Calculated properties

PBEsol predicts that α′-Ga2S3 in Cc, #9 ((001)-plane biaxial strain: +2.4%, cell clamped out of plane) has an energy difference ΔE with respect to the unstrained lattice of 5.117 meV per atom and a mean in-plane stress (negative in compression) of 1.478 GPa.

r²SCAN predicts that orthorhombic CdHgZn2Te4 in Amm2, #38 has a volume per atom of 31.8 Å³ per atom.

revTPSS predicts that Hf2SnSiO8 in I-4m2 has a ΔEf of -2.75 eV/atom.

MS0 predicts that orthorhombic LaAuInGa2 in Imm2, #44 has a ΔEf of -0.73 eV/atom.

r2SCAN+SOC gives tetragonal NbVPt3Zn in I4/mmm, #139 a volume per atom of 14.8 Å³ per atom.

MACE-MPA-0 (machine-learned potential) predicts that orthorhombic Pb3GeO in Imma, #74 has a ΔEf of -0.27 eV/atom.

PET-OMAD-S (machine-learned potential) gives hexagonal Sr3Ca3As4P2 in P-62m, #189 a B0 of 47 GPa.

SevenNet-0 (machine-learned potential) gives tetragonal AgZnVO4 in I-4, #82 (under biaxial strain of +0.8% in the (100) plane) an energy difference ΔE with respect to the unstrained lattice of 0.359 meV per atom and a mean in-plane stress (negative in compression) of 0.453 GPa.

PET-OMAD-S (machine-learned potential) gives rhombohedral TaTiMoP3 in R3, #146 a volume per atom of 14.8 Å³ per atom.

r²SCAN predicts that tetragonal Zr8Pt2AgAu in I4/mmm, #139 ((100)-plane biaxial strain: -2.4%, cell clamped out of plane) (remark: without LO-TO splitting) has a top zone-centre optical mode of 248 cm-1.

PBEsol predicts that tetragonal Ti3Ag2Ga in P4/mmm, #123 has a B0 of 129 GPa.

HISS predicts that Ti3InN in Pm-3m has a volume per atom of 14.3 Å³ per atom.

PBEsol on HSE06 bands with spin–orbit coupling predicts that tetragonal MgSnN2 in I-42d, #122 (+1% [100] uniaxial strain) (remark: doubtful) has a directionally averaged hole mobility at 300 K of 32.01 cm² V⁻¹ s⁻¹, a μp (∥ stress, 300 K) of 29.54 cm² V⁻¹ s⁻¹ and a mean transverse hole mobility μh (⊥ loading axis, T = 300 K) of 33.25 cm² V⁻¹ s⁻¹.

RPA@r2SCAN gives AlB2-type YB2 a ΔEf of -0.65 eV/atom.

LDA predicts that Ta3NbCo4Si4 in P-43m has an orientationally averaged effective hole mass (harmonic average) of 0.604 mₑ, a modulus of rigidity (Hill average) of 122.0 GPa, a Young's modulus (Voigt–Reuss–Hill average) of 310.5 GPa, a highest zone-center phonon frequency of the computed cell of 382.4 cm-1, an enthalpy of mixing ΔH_mix from the F-43m end members NbCoSi and TaCoSi of -0.210 meV per atom and a Poisson's ratio (Voigt–Reuss–Hill average) of 0.273.

PBEsol predicts that TlSe-type InTe has a volume per atom of 30.5 Å³ per atom. In the lab, InTe (Fm-3m) shows a volume of 29.22 Å³/atom (diffraction).

PBEsol+D3(BJ) predicts that Cs2O8IBr in I-4m2 has a ΔEf of -0.72 eV/atom.

LDA gives tetragonal Zr4Hf4SiGe3 in I4mm, #107 an electronic density of states near the Fermi level (within about 0.4 eV) of 0.655 states/eV per atom.

PBEsol predicts that trigonal LaZnAs in P3m1, #156 (remark: doubtful) has a ρab (phonon-limited, 300 K) of 41.57 μΩ-cm, a phonon-limited resistivity along the c axis at 300 K of 94.33 μΩ-cm, an EPC constant λ of 0.159 and an electron mean free path λ (300 K) of 19.22 nm.

PBEsol predicts that SrAuF5 in P-1 (remark: doubtful) has a wavenumber of the lowest-lying optical phonon at the Brillouin zone centre (negative if imaginary) of 37.44 cm-1.

PBEsol predicts that monoclinic BaSrCu4O6 in C2/m, #12 has a modulus of rigidity (Hill average) of 44.95 GPa, a Young's modulus (Voigt–Reuss–Hill average) of 117.2 GPa, an enthalpy of mixing ΔH_mix from the Cmmm end members SrCu2O3 and BaCu2O3 of 9.299 meV per atom, a Poisson's ratio (Voigt–Reuss–Hill average) of 0.304, a longitudinal sound speed in the polycrystalline material of 5.272 km/s and an isotropic aggregate VS of 2.797 km/s.

vdW-DF3-opt2 predicts that orthorhombic TiCuAl in Immm, #71 (lattice parameters set to TiAuAl values) has an electronic density of states near the Fermi level (within about 0.2 eV) of 0.983 states/eV per atom.

rVV10 gives monoclinic TlPbFCl2 in P21/m, #11 a B0 of 23 GPa.

LDA predicts that Ni3Sn in P63/mmc has an electronic density of states near the Fermi level (within about 0.2 eV) of 0.565 states/eV per atom.